Calculated properties

* Ga3InPSbAs2 in Pmm2, no. 25: vdW-DF3-opt1 theoretical electronic band gap 0.00 eV
* PbB2Se2S2 in C2, no. 5: DFT-r2SCAN enthalpy of formation -0.44 eV per atom
* K2Li3I5 in C2/m: DFT (LDA) (remark: doubtful: this method may have relaxed the cell to another structure than the given one) enthalpy of formation -1.82 eV per atom
* Au3Na2KSbP in R3m, no. 160, (0001)-plane biaxial strain: -1.6%: SOGGA11-X theoretical electronic band gap 1.93 eV
* Be3Cd3Se4Te2 in P3m1, no. 156: DFT-r2SCAN mean atomic volume 24.7 A^3/atom
* NbSiSb in P4/nmm, no. 129: PBEsol+DMFT highest long-lived on-site d-electron moment in the paramagnetic (PM) phase 0.084 μ_B, largest instantaneous d-electron local moment 1.715 μ_B, QP mass enhancement 1.071
* Au2K2RbCsSb2 in Pm, no. 6: DFT-r2SCAN static dielectric constant κ 12.0
* FeSi-type MnSi: DFT-r2SCAN DOS near E_F (about ±0.2 eV) 0.280 states/eV per atom, spin polarization near the Fermi level -51.62 %, maximum site-projected spin moment 2.252 μ_B; vs lab value: ordered moment = 0.4 μB (cubic B20, for Mn, helimagnetic ordered state)
* Rb2YScS4 in P2/m: DFT-HSE06 theoretical electronic band gap 2.99 eV
* Ag7TaO6 in R3: DFT-r2SCAN CBM effective mass 0.48 m₀
* In5NP4 in R3m: HISS theoretical smallest direct gap 0.294 eV
* BeNaAs in P-6m2, no. 187: DFT-r2SCAN enthalpy of formation -0.52 eV per atom
* Ag2LiGe in Fm-3m, no. 225: r2SCAN-L mean atomic volume 16.5 A^3/atom; vs lab value: volume = 15.82 Å³/atom (diffraction)
* Ga2Au2S3Se in C2, no. 5, constrained to the Ag2Ga2S3Se lattice: HISS theoretical electronic band gap 2.05 eV
* VAu in P4/nmm, on the lattice of TiAu: DFT-PBEsol net magnetization 0.32 μB per atom
* Co2NiSi3P6 in C2, at 4 GPa: DFT-r2SCAN first-shell P bond distance (max.) 2.241 Å, volume strain ε_V -3.030 %